formula, symmetry, system, functional, remark, result, measured
orthorhombic K2Li2TeSe, #26, -, r²SCAN+rVV10, -, average volume per atom 26 Å^3/atom, -
monoclinic ScNbO4, #12, (001) plane strained biaxially by +0.8%, r²SCAN+D3(BJ)-ATM, -, computed E_gap 3.7 eV, "unstrained ScNbO4 (monoclinic wolframite-type, P2/c): band gap 4.8 eV (powder, UV-vis diffuse reflectance)"
orthorhombic Ti4Zr4BiSb3, #38, -, DFT-PBEsol, -, "near-Fermi-level density of states (DOS, window half-width ≈ 0.4 eV) 0.933 states/eV per atom; highest phonon frequency at q = 0 for the cell used in the calculation 264.6 cm⁻¹", -
orthorhombic MgLuAlO4, #74, -, DFT (r2SCAN), -, static dielectric constant 12, -
orthorhombic HfCuGaAl, #47, -, HSE12s, -, "near-Fermi-level density of states (DOS, window half-width ≈ 0.2 eV) 0.244 states/eV per atom; average Fermi velocity 8.382 10⁵ m/s", -
tetragonal CaScSe2, #123, -, DFT-PBEsol, -, average volume per atom 22 Å^3/atom, -
CrMoCo8, P4/m, -, PET-OMat-S (machine-learned potential), -, second-order elastic constant C44 154.2 GPa; Poisson's ratio from the Hill-averaged bulk and shear moduli 0.235; isotropic aggregate VP 5.697 km s⁻¹; polycrystalline shear wave velocity 3.354 km s⁻¹; Debye temperature ΘD from the average sound velocity 495.0 K, -
orthorhombic IrGe, #62, -, hybrid DFT (HSE06), -, formation energy -0.4 eV per atom, formation enthalpy -66.21 kJ/mol (direct synthesis calorimetry)
rhombohedral KLaAg2I6, #146, -, DFT (r2SCAN), -, formation energy -1.3 eV per atom, -
rhombohedral SrBi2ZrO6, #148, -, DFT (r2SCAN), -, computed E_gap 3.1 eV, -
NaYAs2O7, C2, -1% uniaxial strain along [100], r²SCAN+D3(BJ)-ATM, -, direction-averaged optical dielectric constant 2.901; static refractive index n(0) averaged over directions 1.703, -
tetragonal MoCr7, #139, -, hybrid DFT (HSE06), -, "near-Fermi-level density of states (DOS, window half-width ≈ 0.2 eV) 0.348 states/eV per atom", -
AgPdH3, P63/mmc, -, DFT-PBEsol, -, bulk modulus K 87 GPa, -
rhombohedral ScInSb2S6, #160, (0001) plane strained biaxially by +1.5%, PBE0, -, computed smallest valence-to-conduction band gap at the same k-point 1.770 eV, -
Sn2Ge5C, R3m, -, PET-MAD-S 1.6 (machine-learned potential), -, formation energy 0.5 eV per atom, -
SrGaTlS4, P4/nbm, -, DFT (r2SCAN), doubtful: two programs disagree under PBEsol, computed E_gap 2.0 eV, -